Calculated properties

At the r2SCAN+rVV10 level, Ba2TeS (P63/mmc) shows a mean atomic volume of 37.8 Å³ per atom.

According to r2SCAN+rVV10, AgHf4Te8 (No. 216) has a mean atomic volume of 30.7 Å³ per atom.

According to DFT-r2SCAN, Mg14GaBi (No. 187) has a mean atomic volume of 22.4 Å³ per atom.

According to DFT-r2SCAN, Cs2LiFe(CN)6 (Fm-3m) has a mean atomic volume of 18.2 Å³ per atom. In the lab, it shows a volume of 18.46 Å³/atom (diffraction).